[HSE06] sodium yttrium indium oxide Na3YIn2O6 in No. 12: formation energy per atom = -2.06 eV/atom
[r2SCAN] Sn6SiF16 in No. 15: high-frequency dielectric constant = 3.12
[r2SCAN] scandium hafnium oxide Sc2Hf2O7 in No. 38: magnetic moment = 0.00 Bohr magnetons per atom
[HSE06] PbI2 (plumbous iodide) in No. 12: theoretical band gap Eg = 2.92 eV [expt.: PbI2 (2H, P-3m1): band gap = 2.55 eV (single crystal, 4.5 K, extrapolated from n = 2, 3 exciton lines, E perpendicular to c, exciton series limit)]
[HSE06] SrH2 (strontium dihydride) in No. 194: formation energy per atom = -0.55 eV/atom [expt.: SrH2 (distorted PbCl2 type, Pnma): formation enthalpy = -42.3 kcal/mol]
[r2SCAN, from the optical spectrum] barium aluminum silicide BaAl2Si2 in No. 63: ħω_p (Drude) = 2.24 eV
[r2SCAN+rVV10] barium mercury telluride Ba4Hg2Te3 in No. 164: density ρ = 6.20 g/cm³, energy relative to the most stable decomposition products = 47 meV per atom, cohesive energy = 3.55 eV/atom, electronic density of states at the Fermi level N(EF) = 0.31 per eV per atom
[PBEsol] Na2CO3 (disodium carbonate) in No. 9: formation energy per atom = -1.78 eV/atom [expt.: Na2CO3 (α): formation enthalpy = -1130.7 kJ/mol (298 K)]
[r2SCAN] vanadium molybdenum phosphide V3MoP4 in No. 194: theoretical band gap Eg = 0.00 eV
[r2SCAN] rubidium iridium arsenide Rb2IrAs2 in No. 63, spin-restricted: mean atomic volume = 29.8 Å³/atom
[r2SCAN+rVV10] lithium beryllium phosphide LiBeP in No. 216: mean atomic volume = 12.9 Å³/atom [expt.: LiBeP (P4/nmm): volume = 13.15 Å³/atom (diffraction)]
[r2SCAN] intermetallic Ra3Au2 in No. 148: mean atomic volume = 41.7 Å³/atom
[r2SCAN+U+rVV10] cesium cadmium vanadium bromide Cs2CdVBr6 in No. 225: density ρ = 4.77 g/cm³, energy relative to the most stable decomposition products = 46 meV per atom
[r2SCAN+rVV10] mercury vanadium oxide HgVO3 in No. 2: VB1–VB2 splitting at the VBM = 1.11 eV, smallest splitting between the lowest and next conduction bands near the conduction band minimum = 0.30 eV, minimum splitting between the top two valence bands near the VBM = 0.88 eV
[r2SCAN] magnesium antimonide Mg3Sb in No. 139: formation energy per atom = -0.16 eV/atom
[G0W0@r2SCAN] CsSb(CO3)F2 in No. 4: smallest direct quasiparticle gap from G0W0 on top of r2SCAN = 7.23 eV, difference between the direct and fundamental band gaps (G0W0 from r2SCAN) = 0.02 eV
[r2SCAN+rVV10] K4S3Cl2 in No. 36: mean atomic volume = 28.4 Å³/atom
[r2SCAN+rVV10] PbGeBr2Cl2 in No. 6: static k value = 15.1
[r2SCAN+rVV10] NaAsTe2 in No. 5: density ρ = 4.88 g/cm³, energy relative to the most stable decomposition products = 26 meV per atom, cohesive energy = 2.72 eV/atom
[HSE06] LaTi2O5F in No. 62: theoretical smallest direct gap = 4.62 eV
[r2SCAN] SrNb2O6 (strontium metaniobate) in No. 162: ω_max(Γ) without LO-TO splitting = 743 cm⁻¹
[r2SCAN] lithium barium oxide LiBa4O3 in No. 166: width of the transparency window above the lowest plasmon = 0.55 eV, hyperbolic bandwidth = 0.03 eV, metric chroma (C*) = 31, CIE 1976 lightness (L*) = 52, a* = 13, colour coordinate b* = 28
[LDA] RbMoO3F in No. 8: formation energy per atom = -2.51 eV/atom
[r2SCAN] lithium platinum antimonide Li5Pt3Sb3 in No. 119: density ρ = 8.91 g/cm³, energy relative to the most stable decomposition products = 4 meV per atom, cohesive energy = 3.68 eV/atom, electronic density of states at the Fermi level N(EF) = 0.33 per eV per atom